optB88-vdW gives SiI4 in Pa-3 a lattice parameter a of 11.864 Å. Measurements on SiI4 (Pa-3) find a = 12.01 Å (cubic).
optB88-vdW gives seligmannite PbCuAsS3 a lattice parameter a of 7.706 Å, a b lattice parameter of 8.147 Å and a c-axis lattice parameter of 8.844 Å. Measurements on it find a = 7.634, b = 8.076, c = 8.737 Å (diffraction, on the paper's own axes).
rev-vdW-DF2 gives the neodymium nickel boride Nd3Ni13B2 in P6/mmm (remark: 4f moments left out) a net spin moment of 0.06 Bohr magnetons per atom. When Nd3Ni13B2 (phase not stated) is measured, the saturation moment per atom is 0.381 μB (4.2 K, at 9 T).
BLYP gives the ytterbium silver germanide YbAgGe in P-62m a mean atomic volume of 22.7 Å³ per atom. In the lab, YbAgGe (P-62m) shows a volume of 19.81 Å³/atom (diffraction).
vdW-DF-cx gives gamma-CuBr a transverse optical phonon frequency at the Γ point of 139 cm^-1. Experiment gives CuBr (F-43m) a zone-centre TO phonon of 121 cm⁻¹ (zinc blende, 190 K, Raman).
r²SCANh predicts that the lithium zinc germanide Li2ZnGe in F-43m (single point on the r2SCAN geometry) has a calculated minimum direct band gap of 1.41 eV.
PBE+D3 gives the cobalt tin sulfide Co3Sn2S2 in R-3m a formation energy from the elements of -0.43 eV atom⁻¹.
r²SCAN+U predicts that hexagonal HoMnO3 in P6_3cm has an isotropic modulus of rigidity of 79.1 GPa, an E_iso of 206 GPa, an orientation-averaged Poisson's ratio of 0.301, a C11 of 236 GPa, a C12 of 118 GPa and a C13 of 132 GPa.
BLYP predicts that α-CaB4O7 has a calculated minimum direct band gap of 5.53 eV.
r²SCAN+U predicts that calcite-type FeBO3 has a mean atomic volume of 9.0 Å³ per atom. When it is measured, the volume is 8.95 Å³/atom (diffraction).
BEEF-vdW predicts that EuSe2 in I4/mcm has a lattice parameter a of 6.467 Å and a c-axis lattice parameter of 7.848 Å. Measurements on it find a = 6.396, c = 7.859 Å (tetragonal, single crystal, 273 K, single-crystal X-ray diffraction).
r²SCAN with independent particles and HSE06's gap predicts that chalcopyrite CuGaSe2 in I-42d (single point on the r2SCAN geometry) has a high-frequency dielectric constant of 8.16. Experiment gives CuGaSe2 (I-42d) an electronic permittivity of 7.3 (chalcopyrite, from refractive index squared).
RPBE predicts that orthorhombic FeSe2 has an isotropic modulus of rigidity of 87.2 GPa, an E_iso of 206 GPa, an orientation-averaged Poisson's ratio of 0.184, a C11 of 204 GPa, a C12 of 36.7 GPa and a C13 of 74.0 GPa.
r²SCAN+D4 gives wurtzite-stannite Cu2CdGeS4 a lattice parameter a of 7.667 Å, a b lattice parameter of 6.506 Å and a c-axis lattice parameter of 6.269 Å. In the lab, it shows a = 7.692, b = 6.555, c = 6.299 Å (diffraction, on the paper's own axes).
G0W0@r²SCAN gives the strontium cadmium antimonide SrCd2Sb2 in P-3m1 (r2SCAN+rVV10 optimized structure) a calculated minimum direct band gap of 0.79 eV.
BEEF-vdW gives Hf2Au intermetallic in I4/mmm a formation energy from the elements of -0.40 eV atom⁻¹.
rVV10 predicts that B20 MnSi in P213 has a μ_spin(Mn) of 0.97 μ_B. Experiment gives MnSi (P213) an ordered moment of 0.4 μB (cubic B20, for Mn, 0 K).
PBEsol predicts that γ'-MoC has a lattice parameter a of 2.979 Å and a c-axis lattice parameter of 10.664 Å. Experimentally, it has a = 2.932, c = 10.97 Å (γ′, hexagonal, x-ray diffraction).
rev-vdW-DF2 predicts that rutile IrO2 has a mean atomic volume of 10.7 Å³ per atom. In experiments on IrO2 (P42/mnm), the volume is 10.68 Å³/atom (diffraction).
r²SCAN gives the beryllium telluride BeTe in F-43m a mean atomic volume of 22.6 Å³ per atom.
optB88-vdW gives Pr2Te4O11 in C2/c a lattice parameter a of 12.793 Å, a b lattice parameter of 5.277 Å, a c-axis lattice parameter of 16.443 Å and an interaxial angle β of 106.28 deg.
r²SCAN+D3 predicts that half-Heusler LuPtBi in F-43m has a longitudinal sound speed of 3.59 km s⁻¹, a speed of sound (shear) of 1.90 km s⁻¹ and a Debye temperature (Θ_D) of 220 K. When it is measured, the Debye temperature is 190 K (cubic half-Heusler, calorimetric, specific heat).
vdW-DF3-opt2 gives orthorhombic GeS in Pnma a calculated minimum direct band gap of 1.17 eV. Measurements on it find a smallest direct gap of 1.7 eV (single crystal, 20 K, photoreflectance).
BEEF-vdW predicts that L21 Fe2VSn has a formation energy from the elements of 0.00 eV atom⁻¹.